compound	symmetry	system	experimental value	functional	remark	calculated band gap [eV]
V2Si2O7	Fd-3m	-	-	r2SCAN meta-GGA	-	1.51
SnAuYS₃	Cmcm	-	-	HSE06 hybrid DFT	-	1.40
Ga₅Al₂As₄Bi₃	R3m	on the lattice of Ga5Al2As4Sb3	-	OFR2	-	0.00
MnTl₂FCl₃	Immm	-	-	GW (G0W0 from r²SCAN)	not the ground state	3.13
Zn₂CdSe₃	P3m1	on the lattice of CdZn2S3	-	HSE06 hybrid DFT	-	2.05
Ni₂VTe₆	C2/m	at 3 GPa	-	HSE06+D3(BJ)	-	0.00
Ag₄Au₃Mg₂	C2/m	-	-	HSE06 hybrid DFT	-	0.00
CuS2C2O6F6	P-1	-1.5% uniaxial strain along [010]	-	HSE06+D3(BJ)	-	3.82
Ga₃Ni	P4₂/mnm	-	-	HSE06 hybrid DFT	-	0.00
CsAgPdSe2	Imm2	-	-	HSE06 hybrid DFT	-	0.74
Bi₃TeS₂	P3̄m1	-	-	r²SCAN+D3(BJ)	-	0.00
3R-MoSe₂	-	-1% uniaxial strain along [0001]	MoSe2 (3-layer polytype, R3m): optical gap = 1.4 eV (nanostructure, 2 layers, 4 K, photoluminescence)	HSE12	-	1.59
Al₄In₂As₃P₃	P3m1	+1.5% biaxial strain in the (0001) plane, other dimensions held	-	DFT (PBEsol)	-	0.84
HfZrTiTe6	Cm	-1% uniaxial strain along [010]	-	v2-sregTM	-	0.00
MnPbBaO₄	I4mm	-	-	mBJ	-	0.69
In₂TeSe	Fmmm	-2.25% biaxial strain in the (010) plane	-	HSE06 hybrid DFT	-	0.16